DFT results

hybrid DFT (HSE06) gives AuLiI4 (space group P-1) a theoretical energy band gap of 1.56 eV. DFT (r2SCAN) predicts that ScCoH6 (space group F-43m) has an enthalpy of formation of -0.35 eV/atom. hybrid DFT (HSE06) predicts that glaserite-type K3NaSe2O8 (space group P-3m1) has a theoretical smallest valence-to-conduction band separation at the same k-point of 6.00 eV, a volumetric mass density of 3.10 g/cm3 and an energy above the convex hull of competing phases of -1 meV/atom. DFT (r2SCAN) predicts that MnLa3LiSb4 (space group I212121) has an enthalpy of formation of -1.02 eV/atom. r2SCANh predicts that CuAgS (space group Pbcm) has a mean atomic volume of 19.7 Å3/atom. In the lab, CuAgS (Pmc21) shows a volume of 17.63 Å³/atom (120 K, diffraction). DFT (r2SCAN) predicts that Sn5NbTh3 (space group P63/mcm) has a volumetric mass density of 9.54 g/cm3, an energy above the convex hull of competing phases of -9 meV/atom, an E_coh of 5.06 eV/atom and a D(E_F) of 0.43 per eV per atom. DFT (r2SCAN) predicts that HfCs2Se3 (space group Cmcm) has a total magnetic moment per atom of 0.00 μB per atom. DFT (r2SCAN) gives Cs10Ag5F16 (space group I4/m) a volumetric mass density of 5.01 g/cm3, an energy above the convex hull of competing phases of 27 meV/atom and an E_coh of 3.43 eV/atom. DFT (r2SCAN) gives LiCoGa2 (space group Fm-3m) an enthalpy of formation of -0.22 eV/atom. DFT (PBE) predicts that BaSrCrRuO6 (space group F-43m) has a total magnetic moment per atom of 0.00 μB per atom. r2SCAN+rVV10 gives AlCsCl4 (space group Pnma) a volumetric mass density of 2.69 g/cm3, an energy above the convex hull of competing phases of -51 meV/atom and an E_coh of 3.77 eV/atom. r2SCAN+U gives Ti2Tl2O5 (space group C2/c) a theoretical energy band gap of 2.78 eV. r2SCANh gives BiLuO3 (space group R3c) a total magnetic moment per atom of 0.00 μB per atom. DD-r2SCANH with spin-orbit coupling predicts that AcCsF4 (space group R-3m) has an E_g^dir − E_g (DD-r2SCANH) of 0.28 eV. DFT (r2SCAN) gives CsLiSn2S5 (space group P1) a total magnetic moment per atom of 0.00 μB per atom. hybrid DFT (HSE06) predicts that Pb3PO2F7 (space group Amm2) has a theoretical smallest valence-to-conduction band separation at the same k-point of 6.27 eV.